- ordered Mg₀.₅Zn₀.₅Se in P3m1, #156, (0001)-plane biaxial strain: +0.8%: PET-MAD-S 1.6 (machine-learned potential) volume per atom 25 Å³/atom
- ordered Sn₀.₅GeSi₁.₅N₄ in C2, #5: PBEsol calculated energy gap 2.3 eV
- ScLuO₃ in P3m1, #156: HSE06 calculated lowest direct band-gap energy E_dir 5.820 eV
- CaAgIn₁₀ in P6/mmm, #191: PBE volume per atom 30 Å³/atom
- MgZn3O4 in P3m1, +0.5% biaxial strain in the (0001) plane: optB88-vdW calculated energy gap 1.2 eV [experimental value: Mg0.25Zn0.75O (alloy, wurtzite, P63mc): band gap = 3.8 eV (film, 300 K, optical absorption)]
- NaScTe2 in I4/mcm, at 1 GPa: PBE calculated lowest direct band-gap energy E_dir 0.858 eV
- ordered CdS₀.₅Se₀.₅ in P3m1, #156: r2SCAN heat of formation -0.8 eV atom⁻¹
- ordered MoS₀.₅SeTe₀.₅ in P3m1, #156: LDA calculated energy gap 0.0 eV
- CoZnTe₂ in R3m, #160, -1.5% strain applied along the [11̄00] axis: PBEsol magnetic moment 0.4 μB/atom
- YScIr₄ in F4̄3m, #216: PBEsol crystallographic density Dx 14.71 g/cm3, mean distance to the closest neighbouring atom 2.769 Å, length of lattice vector a 7.415 Å, average distance from the Y site to its 16 nearest neighbors 3.109 Å
- SnCd₂SeTe₂ in Cm, #8, with the lattice vectors of SnGe₂SeTe₂: PBE density of states N(E) averaged over approximately EF ± 0.2 eV 0.244 states/eV per atom
- YNbO₄ in Cmmm, #65: MACE-MPA-0 (machine-learned potential) volume per atom 14 Å³/atom [experimental value: YNbO4 (C2/c): volume = 12.22 Å³/atom (diffraction)]
- CdCuV2O7 in C2: LDA volume per atom 12 Å³/atom
- LiNbSO in Pm, #6: HSE06 calculated energy gap 0.0 eV
- In₂AuGaP₄ in Pmm2, #25, (100)-plane biaxial strain: -2.4%: PET-MAD-S 1.6 (machine-learned potential) energy relative to the unstrained structure 9.908 meV per atom, half-trace of the in-plane stress tensor (compression negative) -2.920 GPa
- cubic TiAl₃: PBEsol crystallographic density Dx 3.475 g/cm3, mean distance to the closest neighbouring atom 2.792 Å, length of lattice vector a 3.948 Å, shortest interatomic distance involving Al 2.792 Å [experimental value: a = 3.967 Å (metastable L1_2, AuCu3 type, made by mechanical alloying); TiAl3 (I4/mmm): density = 3.3 g/cm³]